Task: estimate the PW91 result for the (001) surface of B19 PtTi (19.3 Å slab).
Answer: density of states within about 0.2 eV of the Fermi energy 1.001 states/eV per atom

Task: estimate the PBE result for thenardite (Na2SO4) [Fddd].
Answer: atomic volume 13.1 Å³/atom
As measured, it has a volume of 12.67 Å³/atom (diffraction).

Task: estimate the r²SCAN result for the (11-20) surface of N2TaW [#156] (9.1 Å slab).
Answer: density of states within about 0.2 eV of the Fermi energy 0.394 states/eV per atom

Q: What does HSE06@PBE give for NbO4Y [#4]?
A: The calculated electronic band gap is 4.57 eV.
In experiments on NbO4Y (monoclinic fergusonite, C2/c), the band gap is 4.55 eV (powder, UV-vis diffuse reflectance).

Q: What does PBEsol give for Al2O6ScTi [#146]?
A: The formation energy per atom is -3.11 eV atom⁻¹.

Q: What does PET-OMat-S (machine-learned potential) give for GeSe2 [#43]?
A: The formation energy per atom is -0.27 eV atom⁻¹.
In the lab, GeSe2 (phase not stated) shows a formation enthalpy of -93.2 kJ/mol (single crystal, 298.15 K, mean of two discrepant calorimetric methods, uncertainty 12 kJ/mol, fluorine combustion).

Task: estimate the PW91 result for the (0001) surface of 4H hexagonal Ag (7.1 Å slab).
Answer: density of states within about 0.2 eV of the Fermi energy 0.292 states/eV per atom

Task: estimate the LDA result for the (010) surface of ordered Sc0.5In0.5N [#59] (4.5 Å slab).
Answer: electron affinity (EA) 2.99 eV

Q: What does AM05 give for the (100) surface of YAl2N3 [P21/m] (11.1 Å film)?
A: The electron affinity (EA) is 2.21 eV.

Task: estimate the PBE result for neutral interstitial O in ordered Hf0.5Zr0.5O2 [#4] (24-site supercell).
Answer: maximum host-atom displacement 0.670 angstrom

Task: estimate the r²SCAN result for Ge2PdPt3Si2 [#6].
Answer: unit-cell parameter a 5.675 angstrom, unit cell dimension b 3.628 angstrom, c lattice constant 6.111 angstrom and cell angle beta (conventional cell) 90.09 deg

Q: What does PBE give for a Cr substitutional on Ta in BaHfO6SrTa [#216] (substitution level 1/4)?
A: The unit-cell parameter a is 8.224 angstrom, the doped-site bond distance d_avg, averaged over the 6 nearest neighbours is 2.039 angstrom and the relative variation of the volume per atom is -1.213 %.

Q: What does r²SCAN give for ordered InP0.5As0.5 [#198]?
A: The atomic volume is 24.8 Å³/atom.

Task: estimate the PET-OMAD-S+D3(BJ) (machine-learned potential) result for As substituting for Te in Hg4Te3S [P-43m] (1 in 12).
Answer: substitutional energy 0.77 eV

Q: What does PBE give for a (11-20) film of ordered Hg0.5Cd0.5Se (thickness ≈ 9 Å, S substituted for the outermost Se)?
A: The IP is 5.74 eV.

Q: What does SevenNet-0 (machine-learned potential) give for AlInS3 [#161] (remark: without LO-TO splitting)?
A: The ω_max(Γ) is 334 cm^-1.

Task: estimate the LDA result for the (10-10) surface of Re3Co [P63/mmc] (9.2 Å film).
Answer: density of states within about 0.2 eV of the Fermi energy 0.893 states/eV per atom

Task: estimate the AM05 result for Ge2NOP [#9] (remark: doubtful: it includes the strain energy of another functional's geometry).
Answer: formation energy per atom -0.34 eV atom⁻¹

Task: estimate the PET-OMAD-S (machine-learned potential) result for Ag2CuIn [#156].
Answer: formation energy per atom 0.11 eV atom⁻¹

Task: estimate the PBE result for ordered Si0.5Sn0.5 [#156].
Answer: density of states within about 0.4 eV of the Fermi energy 0.162 states/eV per atom

Task: estimate the PBE+D3(BJ) result for a Te substitutional on I (site 1 of 2) in 4H-CdI2 [#186] (substitution level 1/16).
Answer: substitutional energy 2.02 eV

Q: What does PBE give for Ti2NbN3 [Immm]?
A: The unit-cell parameter a is 3.036 angstrom, the unit cell dimension b is 4.310 angstrom, the c lattice constant is 9.165 angstrom, the density is 6.388 g/cm³, the ⟨dNN⟩ is 2.129 angstrom and the shortest interatomic distance is 2.119 angstrom.

Task: estimate the PBEsol result for ZrScAg5Hg [Amm2].
Answer: density of states within about 0.4 eV of the Fermi energy 0.678 states/eV per atom and mixing energy relative to ZrScHg6 and ZrScAg6 in the P-6m2 structure -13.83 meV atom⁻¹

Q: What does SevenNet-l3i5 (machine-learned potential) give for B27-BTi?
A: The atomic volume is 10.7 Å³/atom.
In the lab, BTi (Pnma) shows a volume of 10.67 Å³/atom (diffraction).

Task: estimate the PBEsol result for the (001) surface of gamma-CuTi [#129] (5.8 Å slab).
Answer: surface energy σ 2.90 J m⁻²

Task: estimate the r²SCAN result for the (100) surface of Co2NiSi6 [#139] (5.6 Å slab).
Answer: D(EF) 0.441 states/eV per atom

Task: estimate the PBE+D3(BJ) result for a sheet of P2S3 [#2] (2-layer).
Answer: IP 5.52 eV

Q: What does PBE give for the (010) surface of HfZrSi4 [Amm2] (7.4 Å film)?
A: The density of states within about 0.2 eV of the Fermi energy is 0.691 states/eV per atom.

Q: What does PBE+D3(BJ) give for HfSSe [P21/m]?
A: The unit-cell parameter a is 5.972 angstrom, the unit cell dimension b is 3.656 angstrom, the c lattice constant is 6.327 angstrom, the density is 6.961 g/cm³, the ⟨dNN⟩ is 2.573 angstrom and the mean bond length at the Se site for 3-fold coordination is 2.669 angstrom.

Task: estimate the LDA result for a (001) film of NiSi (thickness ≈ 14 Å, Co substituted for the outermost Ni).
Answer: density of states within about 0.2 eV of the Fermi energy 0.307 states/eV per atom

Q: What does PET-OMat-S (machine-learned potential) give for a neutral vacancy on the La sublattice in L12 LaPd3 [#221] (32-atom supercell, Pd-rich conditions)?
A: The ΔEf is 1.66 eV.

Q: What does HSE06@PBE give for the (100) surface of monoclinic AlGaO3 (17.9 Å slab)?
A: The electron affinity (EA) is 3.63 eV.